Simulation summary

W4Mo [R-3m], (0001) surface, 13.6 Å film / GGA-PBEsol / density of states within about 0.2 eV of the Fermi energy: 0.564 states/eV per atom
SiO₂ (silica), film, in (0001) orientation,, approximately 7 Å thick, with S on the outermost O sites / PBE+D3(BJ) / IP: 7.15 eV
BN [F-43m], O substituting for N, 1 in 27 / PBE+D3 (remark: doubtful: it includes the strain energy of another functional's geometry) / substitution energy: 2.16 eV
matlockite-type SrFCl [P4/nmm] / GGA-PBE / mean atomic volume: 20.4 Å^3/atom; vs experiment: volume 19.74 Å³/atom (diffraction)
SnGeSi₄ [Imm2, #44] / GGA-PBEsol / lowest q = 0 optical phonon frequency ν_opt (minus sign if imaginary): 72.19 cm⁻¹
BiSbSeTe₂ [R3m, #160], 2D sheet, 1L / rSCAN (remark: doubtful) / IP: 5.36 eV
α-AgGaO2 [R-3m], (11-20) surface, 9.0 Å film / GGA-PBEsol / surface energy per unit area: 1.03 J m⁻²
TaNbO5 [P21/m], (010) surface, 3.8 Å film / GGA-PBEsol / electron affinity (EA): 4.01 eV
CoMnTaSc(110) [P4mm, #99], 8.6 Å slab / r²SCAN (remark: doubtful) / density of states within about 0.2 eV of the Fermi energy: 0.977 states/eV per atom
In₂NAs(112̄0) [P3m1, #156], 7.7 Å slab / MACE-MPA-0 (machine-learned potential) / surface energy per unit area: 0.25 J m⁻²
GeHf₂N₄ [Pm, #6] / PET-OMAD-S (machine-learned potential) / B0: 133 GPa
tetragonal tungsten disilicide(100), 9.7 Å slab / GGA-PBE / surface energy per unit area: 2.67 J m⁻²
AlCuPt₂ [P4/mmm, #123], silver-on-copper substitution, doped with 25% silver / WC / density of states within about 0.4 eV of the Fermi energy: 0.218 states/eV per atom
TaSnSe4 [P2/m], sheet, 1 layer / optB88-vdW / workfunction: 5.68 eV
ordered Cs₀.₂₅Rb₀.₇₅H [Pm3̄m, #221] / GGA-PBE / calculated Eg: 2.45 eV
WNb(010) [Cmme, #67], 6.9 Å slab / GGA-PBEsol / workfunction: 4.77 eV
ordered Mg₀.₅Zn₀.₅O [R3̄m, #166], indium-on-magnesium substitution, 1 out of 7 / GGA-PBEsol / calculated maximum bandgap in the neighbourhood of the Fermi energy: 1.855 eV / calculated E_LUMO − E_HOMO: 0.000 eV; vs experiment: Mg0.5Zn0.5O (alloy): band gap 4.5 eV (film)
half-Heusler NiScSb / GGA-PBEsol / length of lattice vector a: 6.037 Å; vs experiment: a = 6.076 Å (half-Heusler, MgAgAs type, 300 K, powder X-ray diffraction)
HfZrS4 [C2/m], sheet, 1 layer / GLLB-SC / directional harmonic mean hole mass ⟨1/mh*⟩⁻¹: 0.309 m_0
Mo₂Ti [P2₁/m, #11] / GGA-PBEsol / enthalpy of formation: -0.09 eV atom⁻¹
rock-salt nickel(II) oxide(001), 12.3 Å slab / PBEsol+U (remark: doubtful) / workfunction: 4.28 eV; vs experiment: NiO (Fm-3m): work function 6.3 eV (photoemission spectroscopy)
Ga2AlSbAs2 [I-4m2], (100) surface, 8.2 Å film / optB88-vdW (remark: doubtful: it includes the strain energy of another functional's geometry) / surface energy per unit area: 0.68 J m⁻²
Ca2CuAl7 [P4mm], neutral Ca vacancy (next to 12 Al and 4 Cu), 40-atom cell, from the pure elements / GGA-PBEsol / formation enthalpy: 3.10 eV
YScAl2N4 [P2/m] / GGA-PBEsol / length of lattice vector a: 5.320 Å / unit cell dimension b: 3.118 Å / c-axis lattice parameter: 5.400 Å